Simulation summary

junction between AgNbO3 and NaNb0.75Ta0.25O3 on a (001) GdScO3 substrate
functional: a dielectric-dependent hybrid + spin-orbit coupling
remark: this method failed a lab check: barrier for electrons
conduction band offset Ec(NaTa0.25Nb0.75O3) − Ec(AgNbO3): 0.286 eV

CuBS2 (I-42d)
functional: HSE06
computed minimum vertical gap between the valence and conduction bands: 2.76 eV
experiment: band gap 3.61 eV (powder, UV-Vis diffuse reflectance)

scandia (Sc2O3) (R-3c)
functional: r2SCAN
E_form: -3.82 eV/atom
experiment: Sc2O3 (C-type (bcc), Ia-3): formation enthalpy -1909 kJ/mol (298.15 K)

P63/mmc Ru (10-10) on a Pm-3m SrTiO3 (100) substrate
functional: r2SCAN+rVV10
remark: this method failed a lab check: work of separation
work of separation per unit area: 2.33 J m⁻²

Fm-3m NaBr(100) on P42/mnm FeGa3(001)
functional: r2SCAN+rVV10 with HSE06 band edges
valence band offset Ev(NaBr) − Ev(FeGa3): -2.89 eV
conduction band offset Ec(NaBr) − Ec(FeGa3): 1.52 eV

Hf3Si2 on InAlAs2(110)
functional: r2SCAN with HSE06 band edges
remark: this method failed a lab check: a barrier's change between two contacts on one III–V crystal; this method failed a lab check: a barrier's change between two nitrides or other such compounds on Si or Ge
electron Schottky barrier: 0.781 eV
hole Schottky barrier: 0.579 eV

junction between Si and Ge0.15625Si0.84375 on a (001) Si0.75Ge0.25 substrate
functional: HSE06 + spin-orbit coupling
conduction band offset Ec(Si0.84375Ge0.15625) − Ec(Si): 0.127 eV
valence band offset Ev(Si) − Ev(Si0.84375Ge0.15625): -0.0784 eV
computed band gap Eg of Si: 0.961 eV
computed band gap Eg of Ge0.15625Si0.84375: 1.01 eV

Pmc21 ScAlN2 (100) [wurtzite (11-20)] on top of R-3m LaCuO2 (01-12)
functional: r2SCAN+rVV10 with HSE06 band edges
valence band offset Ev(ScAlN2) − Ev(LaCuO2): -0.0395 eV
conduction band offset Ec(ScAlN2) − Ec(LaCuO2): 0.354 eV

Fm-3m Li2Se(110) on I4/mmm Bi2O2Se(103)
functional: r2SCAN+rVV10 with HSE06 band edges
valence band offset Ev(Li2Se) − Ev(Bi2O2Se): -0.330 eV
conduction band offset Ec(Li2Se) − Ec(Bi2O2Se): 2.40 eV

ScHfOsAl (F-43m)
functional: r2SCAN
bulk modulus K: 156 GPa

P63/mmc Tl (0001) contact on P42/mnm TiO2 (100)
functional: r2SCAN+rVV10 with HSE06 band edges
remark: this method failed a lab check: a barrier's change between two metals on one substrate
electron Schottky barrier: 0.457 eV
hole Schottky barrier: 2.92 eV

Fm-3m KCl (100) on top of Pnma YCuS2 (100)
functional: r2SCAN+rVV10 with HSE06 band edges
valence band offset Ev(KCl) − Ev(YCuS2): -2.32 eV
conduction band offset Ec(KCl) − Ec(YCuS2): 1.62 eV

Im-3m Mo(110) on R-3m MgCN2(01-12)
functional: r2SCAN+rVV10
minimum distance across the interface d_min: 2.14 Å
interfacial dipole shift: 1.78 eV

Fm-3m NaCl (110) on top of Pnma YFeO3 (001)
functional: r2SCAN+rVV10 with HSE06 band edges
valence band offset Ev(NaCl) − Ev(YFeO3): -1.52 eV
conduction band offset Ec(NaCl) − Ec(YFeO3): 1.54 eV

LiBaN (P63/mmc)
functional: r2SCAN
lattice mismatch strain on Si(111) (best symmetry-preserving match): 0.5 %
area of the smallest cell lattice-matched to silicon (111) to within 2%: 13 Å²
epitaxial strain on Si(111) (best simple symmetry-preserving lattice match): 0.5 %
epitaxial strain on Si(111) (best simple match): 0.5 %

Pmn21 WTe2(001) on P63mc AlN(11-20), fit 3
functional: r2SCAN+rVV10 with HSE06 band edges
remark: this method failed a lab check: a barrier's change between two metals on one substrate
electron Schottky barrier: 3.46 eV
hole Schottky barrier: 2.18 eV

In2BrCl (Pmc21)
functional: r2SCAN+rVV10
volume per atom: 29.9 Å3/atom

Fm-3m Cu (100) on an I4/mmm SnF4 (001) substrate
functional: r2SCAN+rVV10
remark: this method failed a lab check: work of separation
work of separation per unit area: 0.605 J m⁻²

Pm-3m MgAg (110) on a P21/m Bi2In4S9 (001) substrate
functional: r2SCAN+rVV10
remark: this method failed a lab check: work of separation
work of separation per unit area: 1.12 J m⁻²

P-3m1 SiTe2 (0001) on a P-3m1 MgBr2 (0001) substrate
functional: r2SCAN+rVV10
remark: this method failed a lab check: work of separation
work of separation per unit area: 0.226 J m⁻²

Ta3C2 (Fddd)
functional: r2SCAN
E_form: -0.66 eV/atom

MoTeSe/ZrSSe vdW heterojunction
functional: r2SCAN+rVV10 with HSE06 band edges
remark: this method failed a lab check: barrier for holes
valence band offset Ev(ZrSSe) − Ev(MoTeSe): -0.504 eV

Fm-3m YP (100) on a Fm-3m PbS (100) substrate
functional: r2SCAN+rVV10
minimum distance across the interface d_min: 2.74 Å
interfacial dipole shift: -0.161 eV

P63/mmc Zr (10-10) on a Cmcm HfTe5 (010) substrate
functional: r2SCAN+rVV10
work of separation per unit area: 2.24 J m⁻²
minimum distance across the interface d_min: 2.83 Å
ΔΦ (Zr relative to HfTe5): -0.674 eV